In2VPO8 in Amm2 was studied in GGA-PBEsol, where its formation energy equals -2.10 eV atom⁻¹. A freestanding sheet of 1T-TiSe2 (1L) was studied in rev-vdW-DF2, where its formation energy equals -1.07 eV atom⁻¹. SnGe5C6 in P31m was studied in PET-OMAD-S+D3(BJ) (machine-learned potential), where its formation energy equals 0.42 eV atom⁻¹. Li2La2Si2Ge in Cmc21, No. 36 was studied in LAK, where its formation energy equals -0.65 eV atom⁻¹. Ru2NiSi6 in Immm was studied in GGA-PBE, where its formation energy equals -0.36 eV atom⁻¹. InGa3PSb3 in Pm, No. 6 was studied in SCAN (remark: doubtful: it includes the strain energy of another functional's geometry), where its formation energy equals -0.15 eV atom⁻¹. Within GGA-PBE, In2Al3P2As3 in Cm, No. 8 is found to have a formation energy of -0.41 eV atom⁻¹. K5AuAs2 in P63/mmc, No. 194 was studied in revPBE, where its formation energy equals -0.44 eV atom⁻¹. α-Si3N4 in P31c, No. 159 was studied in DFT-LDA (remark: doubtful: it includes the strain energy of another functional's geometry), where its formation energy equals -1.48 eV atom⁻¹. Experiment gives it a formation enthalpy of -828.7 kJ/mol, or -1.227 eV/atom (powder, 298.15 K, fluorine combustion calorimetry). TiO in P-62m was studied in GGA-PBEsol, where its formation energy equals -2.72 eV atom⁻¹. Experiment gives TiO (cubic, Fm-3m) a formation enthalpy of -519.7 kJ/mol (298 K). Within GGA-PBEsol, InGaPSb in Pmc21, No. 26 is found to have a formation energy of -0.17 eV atom⁻¹. InGa2Al2As5 in Cm was studied in WC (remark: doubtful: it includes the strain energy of another functional's geometry), where its formation energy equals -0.36 eV atom⁻¹. Within WC, ordered BaSe0.25S1.75 in P1, No. 1 is found to have a formation energy of -1.62 eV atom⁻¹. Na2LiN3C3O3 in Cm, No. 8 was studied in GGA-PBEsol (remark: doubtful: it includes the strain energy of another functional's geometry), where its formation energy equals -0.97 eV atom⁻¹. γ-CuTi-type TiAg was studied in MACE-MPA-0 (machine-learned potential), where its formation energy equals -0.07 eV atom⁻¹. When TiAg (P4/nmm) is measured, the formation enthalpy is -3.199 kJ/mol (powder, direct synthesis calorimetry). Within PET-OMat-S (machine-learned potential), Hf2ZrSSe5 in Cm, No. 8 (remark: doubtful: it includes the strain energy of another functional's geometry) is found to have a formation energy of -1.37 eV atom⁻¹. A freestanding sheet of HfZrSe3S was studied in GGA-PBE (remark: doubtful: it includes the strain energy of another functional's geometry), where its formation energy equals -1.40 eV atom⁻¹. Within GGA-PBEsol, ordered AlP0.25As0.75 in Cm, No. 8 is found to have a formation energy of -0.46 eV atom⁻¹. Within DFT-LDA, GeBi2S2Te2 in R3m, No. 160 (remark: doubtful: it includes the strain energy of another functional's geometry) is found to have a formation energy of -0.26 eV atom⁻¹. Within rVV10, C38-type MnAlGe (remark: doubtful: it includes the strain energy of another functional's geometry) is found to have a formation energy of -0.14 eV atom⁻¹. As4S3Se3 in Cm was studied in r²SCAN+rVV10 (remark: doubtful: it includes the strain energy of another functional's geometry), where its formation energy equals -0.13 eV atom⁻¹. Lu6AlGaO12 in R-3 was studied in GGA-PBE (remark: doubtful: it includes the strain energy of another functional's geometry), where its formation energy equals -3.25 eV atom⁻¹. Within DFT-LDA, a freestanding sheet of Bi2Te3 in R-3m, No. 166 (1L) is found to have a formation energy of -0.14 eV atom⁻¹. Within GGA-PBEsol, InGaP2N4O2 in P1 is found to have a formation energy of -0.78 eV atom⁻¹. In2Ga2AlP4As in Cm, No. 8 was studied in DFT-LDA (remark: doubtful: it includes the strain energy of another functional's geometry), where its formation energy equals -0.33 eV atom⁻¹. La2YLuO6 in P3m1, No. 156 was studied in WC (remark: doubtful: it includes the strain energy of another functional's geometry), where its formation energy equals -3.58 eV atom⁻¹. Ba2N in R-3m, No. 166 was studied in GGA-PBEsol, where its formation energy equals -0.72 eV atom⁻¹. Within PET-OMat-S (machine-learned potential), CoPdNi4Si12 in Cmmm, No. 65 is found to have a formation energy of -0.35 eV atom⁻¹. Within GGA-PBEsol, Hg2TeO4 in P2/c, No. 13 (remark: doubtful: it includes the strain energy of another functional's geometry) is found to have a formation energy of -0.40 eV atom⁻¹. Within revPBE, ordered W0.5Mo0.5S2 in Cmmm, No. 65 (remark: doubtful: it includes the strain energy of another functional's geometry) is found to have a formation energy of -0.35 eV atom⁻¹. Within SevenNet-l3i5 (machine-learned potential), ordered InAs0.6Sb0.4 in Cm, No. 8 is found to have a formation energy of -0.18 eV atom⁻¹. Within DFT-LDA, BNbS4 in I41/amd, No. 141 (remark: doubtful: it includes the strain energy of another functional's geometry) is found to have a formation energy of -0.76 eV atom⁻¹.